First-principles data

Task: estimate the DFT (PBEsol) result for Ga4Al4P5As3 (P3m1).
Answer: formation energy -0.4 eV/atom

Task: estimate the SevenNet-l3i5 (machine-learned potential) result for SmOBr (R-3m).
Answer: formation energy -2.9 eV/atom
In experiments on SmOBr (P4/nmm), the formation enthalpy is -941.3 kJ/mol (with estimated heat capacities, at 298 K, by Knudsen effusion).

Task: estimate the DFT (PBEsol) result for B6P5Sb (Cm, monoclinic).
Answer: formation energy -0.2 eV/atom

Task: estimate the DFT (PBEsol) result for AgAu (Pm-3m, cubic).
Answer: formation energy 0.0 eV/atom
In experiments on Ag0.5Au0.5 (alloy, Fm-3m), the formation enthalpy is -0.95 kcal/mol (solid solution).

Q: What does rMS-RPBEl give for In2Ir2Ca (I4/mmm, tetragonal) (relaxed from Fmmm)?
A: The formation energy is -0.2 eV/atom.

Q: What does r2SCAN meta-GGA give for Al6NiPt5 (Cmmm, orthorhombic)?
A: The formation energy is -1.0 eV/atom.

Q: What does r2SCAN+D3(BJ) give for C7H6ClN3O4S2 (P1)?
A: The formation energy is -0.4 eV/atom.

Q: What does WC give for GaIn6P7 (R3, rhombohedral) (remark: doubtful: it includes the strain energy of another functional's geometry)?
A: The formation energy is -0.2 eV/atom.

Task: estimate the r2SCAN meta-GGA result for antimony pentoxide (C2/c, monoclinic).
Answer: formation energy -1.5 eV/atom
Experiment gives it a formation enthalpy of -971.9 kJ/mol (298 K).

Q: What does HSE06 hybrid DFT give for MoCaBa2O6 (C2/m, monoclinic)?
A: The formation energy is -2.8 eV/atom.

Task: estimate the DFT (PBEsol) result for Ga3CuPd4Ce2 (P-4m2, tetragonal).
Answer: formation energy -0.6 eV/atom

Task: estimate the HSE06 hybrid DFT result for Mn2Fe3Pt2Co (Pmm2).
Answer: formation energy -0.4 eV/atom

Task: estimate the r2SCAN meta-GGA result for La2Al2Ge (Cmcm).
Answer: formation energy -0.7 eV/atom

Task: estimate the rSCAN result for AgRbF6 (R-3m, rhombohedral) (remark: doubtful: it includes the strain energy of another functional's geometry).
Answer: formation energy -1.5 eV/atom

Q: What does WC give for BiCrO3 (Pm-3m, cubic) (remark: not the ground state; doubtful: it includes the strain energy of another functional's geometry)?
A: The formation energy is -1.5 eV/atom.

Task: estimate the PET-OMat-S (machine-learned potential) result for ZrFe5B2 (Immm).
Answer: formation energy -0.3 eV/atom

Q: What does SCAN give for Ni2TiHfSi2 (Amm2, orthorhombic) (remark: doubtful: it includes the strain energy of another functional's geometry)?
A: The formation energy is -0.3 eV/atom.

Q: What does DFT (PBEsol) give for Zn2CdBa (R3m, rhombohedral)?
A: The formation energy is -0.2 eV/atom.

Q: What does DFT (PBEsol) give for Pb6S2SeTe3 (Pmmm)?
A: The formation energy is -0.4 eV/atom.

Task: estimate the AM05 result for Ni5In2Pb (I4/mmm) (remark: doubtful: it includes the strain energy of another functional's geometry).
Answer: formation energy 0.1 eV/atom

Q: What does PET-OMat-S (machine-learned potential) give for PtCoRuNb (Pmmm, orthorhombic)?
A: The formation energy is -0.4 eV/atom.

Task: estimate the SOGGA11 result for Sr2Fe3O5 (Cmmm) (spins ferromagnetic) (remark: doubtful: it includes the strain energy of another functional's geometry).
Answer: formation energy -1.3 eV/atom

Q: What does rMS-RPBEl give for GeSiC3 (Imm2, orthorhombic) (remark: doubtful: it includes the strain energy of another functional's geometry)?
A: The formation energy is 0.5 eV/atom.

Q: What does r2SCAN meta-GGA give for YSeS (Cm, monoclinic)?
A: The formation energy is -1.9 eV/atom.